DFT results

crystal; symmetry; method; shear modulus [GPa]; Young's modulus [GPa]; measured
Y3AlSe6; Cmc21; r2SCAN; 27; 71; -
tetragonal Sr₂NbO₄; #139; r2SCAN; 69; 178; -
TiMoN2; P63/mmc; r2SCAN; 138; 363; -
trigonal K₃Tl(TeO₃)₂; #147; r2SCAN; 14; 36; -
rhombohedral Sc₂AsTe; #166; r2SCAN+rVV10; 53; 131; -
cubic ScCo₃C; #221; r2SCAN; 92; 234; -
Gd2Ni2In; Cmmm; r2SCAN; 37; 96; -
marcasite-type RuSb2; Pnnm; r2SCAN; 88; 215; -
cubic elemental antimony; #229; r2SCAN+rVV10; 21; 57; Sb (R-3m): shear modulus 20.6 GPa, Young's modulus 78 GPa (293 K)
tetragonal Zr₂Pd₂Au; #139; r2SCAN; 50; 135; -
orthorhombic ordered HfGe₀.₅Si₁.₅; #20; r2SCAN; 104; 248; -
tetragonal TaMn₂Pt₉; #123; r2SCAN; 97; 257; -
Ag2InGaTe4; I-4; r2SCAN+rVV10; 15; 41; -
tetragonal Cu₂CdSiS₄; #121; r2SCAN; 31; 83; -
monoclinic Li₄(OH)₃Cl; #11; r2SCAN+rVV10; 13; 33; -
orthorhombic CsLa₂AgS₄; #63; r2SCAN+rVV10; 24; 63; -
monoclinic InNb₃O₉; #4; PBEsol; 37; 99; -
Ba3VO6; Cmc21; r2SCAN; 19; 50; -
Ba2CaCoCr2F14; C2/c; r2SCAN+U; 31; 81; -
cubic Sc₄CoZn₃; #229; r2SCAN; 53; 132; -
trigonal Fe₃AlSi₂; #164; r2SCAN; 156; 387; -
orthorhombic CaPdIn; #62; r2SCAN; 25; 66; -
half-Heusler TiPtSn; #216; r2SCAN; 63; 166; -
monoclinic BaMn₂Fe₄O₁₁; #9; r2SCAN+U; 84; 215; -
monoclinic bismuth trisulfide; #14; r2SCAN+rVV10; 14; 35; Bi2S3 (Pnma): Young's modulus 41.5 GPa
tetragonal TaNbN; #129; r2SCAN; 111; 294; -
tetragonal CaAgF₄; #140; r2SCAN; 35; 92; -
tetragonal LaY₂Mg₂; #139; r2SCAN; 21; 53; -
trigonal ordered MoSe₁.₅S₀.₅; #156; r2SCAN+rVV10; 36; 88; -
orthorhombic Sc₅Si₄; #64; r2SCAN; 33; 89; -
trigonal BaMg₂Cl₆; #162; r2SCAN; 13; 35; -
tetragonal dicalcium manganate; #139; r2SCAN; 98; 245; -